Simulation summary

Calculations on Ti₂Rh (I4/mmm, #139) with GGA-PBEsol (remark: doubtful: the average over energy may be far from the value at the Fermi level itself, and can even change the other way) yield a near-Fermi-level density of states (DOS, window half-width ≈ 0.2 eV) of 0.480 states/eV per atom. Calculations on Sr₂TiO₃F₂ (P4/nmm, #129) with SevenNet-l3i5 (machine-learned potential) yield an elastic modulus C44 of 28.37 GPa, a ν (Hill average) of 0.327, a polycrystalline longitudinal sound velocity of 5.553 km s⁻¹, a transverse sound velocity v_t of the polycrystalline aggregate of 2.816 km s⁻¹ and an elastic Debye temperature θ_D of 385.3 K. Calculations on TaPt (P4/mmm, #123) with GGA-PBEsol (remark: without LO-TO splitting) yield a top zone-centre optical mode of 163 cm^-1. Calculations on BaRh₃Ga₂ (P6/mmm, #191) with WC (remark: doubtful: it includes the strain energy of another functional's geometry) yield an E_form of -0.62 eV atom⁻¹. With PBEsol+DMFT, we obtain for ordered ScTa₀.₅Nb₀.₅O₄ (P2, #3) a calculated bandgap energy of 5.02 eV. Calculations on K3AuSe2 (R-3c) with PBEsol+D3(BJ) yield an E_form of -0.95 eV atom⁻¹. With SevenNet-0 (machine-learned potential), we obtain for Ga₅Al₂As₄Sb₃ (R3m, #160) ((101̄0) biaxial strain, ε = -1%) a strain energy E_s of 1.357 meV atom⁻¹ and an average in-plane stress (σ_xx + σ_yy)/2 (tensile > 0) of -0.838 GPa. Calculations on ZrSnS₂Te₂ (P3m1, #156) with SCAN+rVV10 yield a calculated bandgap energy of 0.00 eV. Calculations on HfZr2MoN4 (P3m1) with r²SCAN yield a near-Fermi-level density of states (DOS, window half-width ≈ 0.2 eV) of 0.518 states/eV per atom. With WC, we obtain for CdGeN2 (I-42d) (remark: without LO-TO splitting) a top zone-centre optical mode of 736 cm^-1. With PET-OMat-S (machine-learned potential), we obtain for Li₃CoNi₅Ge₃ (Imm2, #44) a transverse sound velocity v_t of the polycrystalline aggregate of 2.229 km s⁻¹ and an elastic Debye temperature θ_D of 333.7 K. With DD-RSH-CAM, we obtain for HgGa₂Se₂ (C2/m, #12) a calculated bandgap energy of 1.88 eV. Calculations on YZnSi (I4₁md, #109) with HSE06 yield a calculated bandgap energy of 0.00 eV. With SevenNet-l3i5 (machine-learned potential), we obtain for ZnSc2O (R3m) a modulus of rigidity (Hill average) of 58.26 GPa, a Hill Young's modulus E_H of 153.7 GPa, an elastic modulus C11 of 236.9 GPa, an elastic modulus C12 of 140.5 GPa, an elastic modulus C13 of 84.35 GPa and an elastic modulus C33 of 199.8 GPa. Measurements on MgAl2O4 (Fd-3m) find a volume of 9.45 Å³/atom (diffraction). With BEEF-vdW, we obtain for MgAl₂O₄ spinel (Fd3̄m, #227) a volume of 9.8 Å³ per atom. Calculations on Ba₂CuNiO₄ (C2/m, #12) ((001) biaxial strain, ε = -1%) with TASK yield a magnetization M of 0.13 μ_B/atom. With r²SCAN+SOC, we obtain for AgAu₅Sn₂ (I4/mmm, #139) a near-Fermi-level density of states (DOS, window half-width ≈ 0.2 eV) of 0.340 states/eV per atom. Calculations on 3R delafossite YCuO₂ with GGA-PBEsol yield a median photon energy of the optical transitions of 6.112 eV. Calculations on ordered Sc₂TiMg₀.₅Zn₀.₅N (I4/mmm, #139) with r²SCAN+D3(BJ) yield a volume of 16.1 Å³ per atom. With r²SCAN, we obtain for Hf₂N₂Se (P3̄m1, #164) a volume of 15.0 Å³ per atom. Calculations on ordered Mg₀.₄Zn₀.₆S₀.₆Te₀.₄ (R3m, #160) with r²SCAN yield a calculated bandgap energy of 1.12 eV. Calculations on Cd2SSe (Pmm2) with HSE06 yield a calculated bandgap energy of 1.72 eV. Calculations on TiCuAl₆ (P4/mmm, #123) with rSCAN (remark: doubtful: it includes the strain energy of another functional's geometry) yield an E_form of -0.19 eV atom⁻¹. Calculations on Zr₆Al₃CN₂ (C2/m, #12) with r²SCAN yield a D_calc of 5.547 g/cc, an average nearest-neighbor distance of 2.457 Å, a lattice parameter along the a axis of 5.648 Å, a cell length b of 9.782 Å, a unit cell dimension c of 7.484 Å and an angle β between the conventional lattice vectors a and c of 104.6 degrees. With HSE06, we obtain for Li₂ZnGeS₄ (I4̄2m, #121) (remark: doubtful) a conduction-band effective mass of 0.29 m0. Calculations on Nb₄InZnC₂ (P6̄m2, #187) with HSE06 yield a calculated bandgap energy of 0.00 eV. With LDA, we obtain for Nb3N2 (R-3c) a near-Fermi-level density of states (DOS, window half-width ≈ 0.2 eV) of 0.518 states/eV per atom. Calculations on Sn₃HfO₈ (Immm, #71) with r²SCAN+rVV10 (remark: doubtful: it includes the strain energy of another functional's geometry) yield an E_form of -2.46 eV atom⁻¹. Calculations on Mn₅Ni (P6̄2m, #189) with OFR2 yield a volume of 10.3 Å³ per atom. Calculations on ordered La₂Si₁.₅Ge₀.₅O₇ (Pm, #6) with MACE-MPA-0 (machine-learned potential) yield an E_form of -3.23 eV atom⁻¹. In the lab, CaPd2Ge2 (I4/mmm) shows an electron–phonon coupling constant of 0.51 (by McMillan's formula, inverted McMillan formula from Tc and the Debye temperature). With r²SCAN, we obtain for CaPd2Ge2 (I4/mmm) a 300 K lattice-scattering resistivity in the basal plane of 26.83 μΩ cm, a phonon-limited electrical resistivity ρ_c at 300 K of 18.41 μΩ cm, an electron-phonon interaction constant lambda of 0.578 and an electronic mean free path at T = 300 K of 5.303 nm. With r²SCAN, we obtain for LaAgMgAl₄ (P4/mmm, #123) (at the lattice parameters of LaAgMgIn₄) an average nearest-neighbor distance of 2.981 Å and an average distance from the Al site to its 11 nearest neighbors of 3.248 Å.